Simulation summary

| Compound | Space group | Case | Method | Remark | Result | observed |
|---|---|---|---|---|---|---|
| Zn2AsBr | P-4m2, no. 115 | in the unit cell of Zn2PBr | r2SCAN | - | calculated minimum direct energy gap 1.657 eV | - |
| HfCl2IBr | Pc, no. 7 | - | HSE06+D3 | - | calculated band gap E_g 3.77 eV | - |
| AgPdSc | Cmcm, no. 63 | - | HSE06 | - | E_f -0.71 eV/atom | - |
| Mo3AlV4 | Fmmm, no. 69 | - | HSE06 | - | cell volume per atom 14.1 Å³ per atom | - |
| GaIn2NaBr4 | P2/m, no. 10 | in the unit cell of NaIn2GaI4 | GW (G0W0 from r²SCAN) | - | calculated band gap E_g 3.49 eV | - |
| Ag2Sc3Mg | P4/mmm, no. 123 | - | HSE06 | - | D(E) averaged from about 0.2 eV below to about 0.2 eV above E_F 0.591 states/eV per atom | - |
| ScAg2Ga2 | I4/mmm | - | HSE12s | - | calculated band gap E_g 0.00 eV | - |
| WB | I4_1/amd, no. 141 | in the unit cell of VB | HISS | - | calculated band gap E_g 0.00 eV | unstrained WB (I41/amd): band gap = 0 eV (a metal, no gap) |
| FeN2 | Pnnm, no. 58 | in the unit cell of RuN2 | HSE06 | doubtful; without LO-TO splitting | maximum zone-center phonon frequency (no LO-TO splitting) 1381 1/cm | - |
| B7N4As3 | I-4m2 | - | r2SCAN | - | E_f -0.15 eV/atom | - |
| SnInCuBa | R3m, no. 160 | - | PET-OMat-S (machine-learned potential) | - | E_f -0.30 eV/atom | - |
| PtNbHf2 | Fm-3m, no. 225 | - | r²SCAN+D3(BJ) | - | E_f -0.52 eV/atom | - |